Simulation summary

Task: estimate the HSE06 result for the (110) surface plane of W3Ti (Fm-3m) (8.9 Å slab).
Answer: work function Φ 4.88 eV

Q: What does HSE06 give for the (110) surface of Ag2PdSnF8 (P-1) (3.7 Å film)?
A: The computed min. direct gap is 3.296 eV.

Q: What does r²SCAN+D3(BJ) give for an atomically thin sheet of gallium(III) selenide (C2/m) (layer number N = 1)?
A: The VBM depth below vacuum is 5.46 eV.

Q: What does HSE06 give for MnNaRb2O4 (P21/m)?
A: The max. atomic spin moment m_s is 1.633 μ_B.

Task: estimate the r²SCAN+rVV10 result for the (110) surface plane of GaFeMnV (F-43m) (4.0 Å slab) (remark: doubtful: it includes the strain energy of another functional's geometry).
Answer: surface energy σ 1.96 J/m^2

Task: estimate the r2SCAN result for the (110) surface plane of Bi4Y5S (I4/m) (20.4 Å slab).
Answer: surface energy σ 0.82 J/m^2

Q: What does r2SCAN give for Fe_Ag (6-fold site) in Ag4TeO4S (P213) (substitution level 1/16) (remark: doubtful: the moment doesn't fit the electron count, so bands are partly filled on this k-mesh)?
A: The net magnetic moment of the simulation cell (spin only) is 3.25 μ_B and the max. atomic spin moment m_s is 3.087 μ_B.

Task: estimate the r²SCAN+SOC result for the (010) surface of Ca2Zn3Ge (Pmc21) (7.7 Å film).
Answer: work function Φ 2.64 eV

Q: What does MACE-MPA-0 (machine-learned potential) give for RuCrTa6 (I4/mmm)?
A: The stiffness matrix element C44 is 77.80 GPa, the Poisson's ratio from the Hill-averaged bulk and shear moduli is 0.357, the isotropic aggregate V_P is 4.986 km s⁻¹, the polycrystalline transverse sound velocity is 2.350 km s⁻¹ and the θ_D from the mean sound velocity is 307.5 K.

Q: What does r2SCAN give for HfScMg (P4/nmm)?
A: The cell length a is 3.214 Å, the lattice parameter c is 13.31 Å, the ρ is 5.984 g cm⁻³, the mean nearest-neighbor separation is 3.132 Å and the smallest interatomic separation is 3.101 Å.

Task: estimate the HSE06 result for the (100) surface of TiRh5Zn2 (I4/mmm) (3.9 Å film).
Answer: work function Φ 4.75 eV

Task: estimate the HSE06+D3(BJ) result for neutral V_W (site 3 of 3) in MoW3Se7Te (Pm) (24-atom supercell, referenced to the pure elements) (remark: doubtful: it includes the strain energy of another functional's geometry).
Answer: formation energy E_f 5.39 eV

Q: What does HISS give for the (100) surface plane of SrTe3 (P-421m) (15.5 Å slab)?
A: The computed min. direct gap is 1.788 eV.

Task: estimate the PBEsol+DMFT result for CoSrAsO6 (P312).
Answer: largest persistent d-electron local moment in the paramagnet 1.855 μ_B and maximum instantaneous local moment of a d shell 2.242 μ_B

Q: What does MACE-MPA-0 (machine-learned potential) give for neutral V_Ni (11-fold site) in Ni4PdLa (Cmmm) (36-atom supercell, referenced to the pure elements)?
A: The formation energy E_f is 0.70 eV.

Task: estimate the HSE06 result for neutral Hf_Y (site 1 of 2) in HfY2CaP4 (P2/m) (32-atom supercell, referenced to the pure elements) (remark: doubtful: it includes the strain energy of another functional's geometry).
Answer: formation energy E_f 1.31 eV

Q: What does PET-MAD-S 1.6 (machine-learned potential) give for AlSb (Cm)?
A: The volume per atom is 25.3 Å³ per atom.
In experiments on AlSb (F-43m), the volume is 28.86 Å³/atom (diffraction).

Task: estimate the r²SCAN-L result for Cr9W4 (R-3m).
Answer: DOS within ~0.4 eV of E_F 1.114 states/eV per atom

Task: estimate the PBEsol result for Sc2Rh4Ag2B (I4/mmm).
Answer: volume per atom 14.5 Å³ per atom

Task: estimate the r2SCAN result for the (110) surface of NbCu2 (I4/mmm) (9.6 Å film).
Answer: mean nearest-neighbor separation 2.518 Å, film thickness measured between the outermost atomic centers 7.599 Å and smallest interatomic separation 2.434 Å

Task: estimate the r2SCAN result for the (110) surface plane of GaCoMn (I4mm) (10.4 Å slab).
Answer: work function Φ 4.57 eV

Task: estimate the r²SCAN+SOC result for S_C (site 2 of 2) in MoTiC (R3m) (substitution level 1/8) (remark: doubtful: it includes the strain energy of another functional's geometry).
Answer: ΔE_sub 0.64 eV

Task: estimate the r²SCAN+D3(BJ)+SOC result for GeSeTe (C2/m).
Answer: ΔH_f -0.11 eV per atom

Q: What does PBEsol+SOC give for the (0001) surface plane of Cd2EuSb2 (P-3m1) (22.3 Å slab)?
A: The work function Φ is 3.74 eV.